First-principles data

## monoclinic Cr5NiTe8 (P2/m, monoclinic), -0.5% (001) biaxial strain
hybrid DFT (HSE06) results
remark: doubtful
net magnetic moment: 1.01 μB per atom

## orthorhombic TiNb3P4 (Pmm2, orthorhombic)
DFT (PBEsol) results
bulk modulus: 173 GPa

## TiVO4 (I41md), +2% uniaxial strain along [100], other dimensions held
DFT (PBEsol) results
density of states within about 0.4 eV of the Fermi level: 0.337 states/eV per atom
spin polarisation near the Fermi level: 80.10 %
largest spin moment on one atom: 1.019 μB
energy relative to the unstrained cell: 4.731 meV/atom
uniaxial stress, positive in tension: 7.765 GPa

## rhombohedral SrNiH6 (R-3m, rhombohedral)
DFT (PBEsol) results
bulk modulus: 41 GPa

## monoclinic SrSn5Te6 (C2/m, monoclinic)
hybrid DFT (HSE06) results
calculated smallest direct gap: 0.744 eV
hole mass (harmonic mean over directions): 0.119 m_e

## monoclinic Se3Te2 (Cc, monoclinic), (001)-plane biaxial strain: +3.6%, cell clamped out of plane
MGGAC results
remark: doubtful
hole mass (harmonic mean over directions): 0.940 m_e

## Hf2AgAs4 (P-4m2)
PET-MAD-S 1.6 (machine-learned potential) results
volume: 19.7 Å³ per atom

## rhombohedral Na4CuBr5 (R3m, rhombohedral)
DFT (LDA) results
mean electron effective mass: 0.33 electron masses

## Li8SnSiO8 (Amm2)
LDA+U results
mean electron effective mass: 0.67 electron masses

## tetragonal K2Ba2SbBi (P4mm, tetragonal)
DFT (LDA) results
formation energy: -0.73 eV per atom

## triclinic KSeO4 (P-1, triclinic)
hybrid DFT (HSE06) results
calculated smallest direct gap: 5.703 eV

## tetragonal Ir2CoAl2 (I4/mmm, tetragonal)
hybrid DFT (HSE06) results
volume: 13.9 Å³ per atom

## trigonal KMgBiI6 (P312, trigonal)
DFT (PBEsol) results
elastic constant C33: 9.60 GPa
elastic constant C44: 4.58 GPa
Poisson's ratio (Hill average): 0.323
longitudinal speed of sound in a polycrystal: 1.953 km/s
transverse speed of sound in a polycrystal: 1.000 km/s
elastic Debye temperature: 95.20 K

## tetragonal Cd2Be3Te5 (I-4m2, tetragonal)
DFT (PBEsol) results
mean electron effective mass: 0.22 electron masses

## monoclinic Ni3AuSn2Sb (Cm, monoclinic), +3% (001) biaxial strain
DFT (r2SCAN) results
longest distance from Au to its first shell of neighbours: 2.860 Å
strain normal to the (001) plane: -2.521 %

## tetragonal Ca2Ir3As4 (P4mm, tetragonal)
DFT (LDA) results
formation energy: -0.65 eV per atom

## orthorhombic C4H10N2O4 (P212121, orthorhombic), -0.5% (001) biaxial strain
r2SCAN+D3(BJ)-ATM results
volume: 7.7 Å³ per atom
measured: unstrained C4H10N2O4 (P212121): volume = 8.11 Å³/atom (diffraction)

## triclinic C12H4I4Se2S4 (P-1, triclinic), at 2 GPa
rVV10 results
volume: 16.3 Å³ per atom

## rhombohedral VIn3O6 (R3, rhombohedral), FM spin arrangement
DFT (r2SCAN) results
spin polarisation near the Fermi level: 97.18 %
largest spin moment on one atom: 1.811 μB

## RuFeP4 (P2/m), -1% biaxial strain in the (001) plane
rMS-RPBEl results
calculated band gap: 0.48 eV

## tetragonal CuPN2 (I-42d, tetragonal), -2.4% uniaxial deformation along [001], cell otherwise fixed
DFT (r2SCAN) results
mean electron effective mass: 0.40 electron masses

## monoclinic Mg4La4N4SO3 (Cm, monoclinic), +3% (001) biaxial strain
PBEsol0 results
calculated smallest direct gap: 2.624 eV

## TiReS4, two-dimensional structure
DFT (PBEsol) results
work function: 5.81 eV

## Ca6SO2Br6 (P-31m), on the lattice of Ca6SO2Cl6
r2SCAN+D3(BJ) results
mean electron effective mass: 0.69 electron masses

## cubic ordered Ba0.5Ca0.5Ta0.5Nb0.5O3 (F-43m, cubic)
DFT (r2SCAN) results
lattice constant a: 8.100 Å
density: 6.841 g/cm³
mean distance to the nearest neighbour: 2.183 Å
shortest distance from Ca to its first shell of neighbours: 2.864 Å
longest distance from Ca to its first shell of neighbours: 2.864 Å

## triclinic C8H26Al2N4 (P-1, triclinic), at 4.5 GPa
r2SCAN+D3(BJ) results
lattice constant a: 5.602 Å
lattice constant b: 6.315 Å
lattice constant c: 8.107 Å
density: 1.454 g/cm³
mean distance to the nearest neighbour: 1.174 Å
shortest distance from Al to its first shell of neighbours: 1.571 Å

## orthorhombic ordered Hg0.5Cd0.5Se0.5Te0.5 (Pmn21, orthorhombic)
Stillinger-Weber (force field) results
lowest optical phonon at the zone centre (negative if imaginary): 44.11 cm⁻¹

## Ti2RuGe2 (P4/mbm)
PET-OMat-S (machine-learned potential) results
shear modulus (Hill average): 74.73 GPa
Young's modulus (Hill average): 192.0 GPa
elastic constant C11: 277.7 GPa
elastic constant C12: 139.7 GPa
elastic constant C13: 109.0 GPa
elastic constant C33: 151.3 GPa

## orthorhombic CoPd (Pmma, orthorhombic), +1.5% (001) biaxial strain
DFT (PBEsol) results
density of states within about 0.2 eV of the Fermi level: 1.156 states/eV per atom
mean Fermi velocity: 2.585 10⁵ m/s
spin polarisation near the Fermi level: -76.86 %
largest spin moment on one atom: 1.914 μB
magnetocrystalline anisotropy (positive for an easy axis): 0.012 meV/atom
magnetocrystalline anisotropy per volume (positive for an easy axis): 0.153 MJ/m³
measured: unstrained CoPd (phase not stated): ordered moment = 1.97 μB (for Co, neutron diffraction)

## monoclinic OsRuFe2P4 (Pm, monoclinic)
DFT (PBEsol) results
net magnetic moment: 0.02 μB per atom

## cubic Ti6CoBi (Pm-3, cubic), at 6 GPa
PET-OMat-S (machine-learned potential) results
volume: 16.0 Å³ per atom

## tetragonal Fe4AlSi3 (P4/mmm, tetragonal), -2.4% (100) biaxial strain
LAK results
remark: doubtful: the k-mesh, or the interpolation on it, may be too coarse
density of states within about 0.2 eV of the Fermi level: 0.261 states/eV per atom